{"compound": "monoclinic Sn7Ni4Sr4Si", "space_group": "#8", "method": "PBEsol", "atomic volume [Å³/atom]": 23.0}
{"compound": "Ni4CuSe8", "space_group": "F-43m", "method": "SevenNet-0 (machine-learned potential)", "atomic volume [Å³/atom]": 19.6}
{"compound": "Be4HfZr", "space_group": "C2/m", "method": "PBEsol", "atomic volume [Å³/atom]": 13.1}
{"compound": "rhombohedral CoIr", "space_group": "#166", "method": "PBEsol", "atomic volume [Å³/atom]": 12.5}
{"compound": "YLuHf4C3N3", "space_group": "P2/m", "method": "r2SCAN", "atomic volume [Å³/atom]": 12.8}
{"compound": "rhombohedral KCsO8Cl2", "space_group": "#166", "method": "HSE06", "atomic volume [Å³/atom]": 17.9}
{"compound": "monoclinic MnSbTe", "space_group": "#14", "method": "PBEsol", "atomic volume [Å³/atom]": 20.9}
{"compound": "orthorhombic Zn2BeS3", "space_group": "#44", "method": "PBEsol", "atomic volume [Å³/atom]": 17.4}
{"compound": "monoclinic CdMg2HgTe4", "space_group": "#8", "method": "PBEsol", "atomic volume [Å³/atom]": 33.9}
{"compound": "tetragonal Ni5Sc4Ca", "space_group": "#123", "method": "r2SCAN", "atomic volume [Å³/atom]": 16.3}
{"compound": "rhombohedral Mo2V3", "space_group": "#166", "method": "r2SCAN+SOC", "atomic volume [Å³/atom]": 14.1}
{"compound": "monoclinic ScGeTe3", "space_group": "#11", "method": "LDA", "atomic volume [Å³/atom]": 28.0}
{"compound": "rhombohedral GaZnNi2Sc4", "space_group": "#166", "method": "PBEsol", "atomic volume [Å³/atom]": 16.7}
{"compound": "Sr2RhGa", "space_group": "R3m", "method": "PBEsol", "atomic volume [Å³/atom]": 31.7}
{"compound": "low cristobalite (SiO2)", "method": "PET-OMat-S (machine-learned potential)", "atomic volume [Å³/atom]": 15.3, "expt.": "volume = 14.35 Å³/atom (diffraction)"}
{"compound": "triclinic Sc3Y3SiSe3S2", "space_group": "#1", "method": "r2SCAN", "atomic volume [Å³/atom]": 21.5}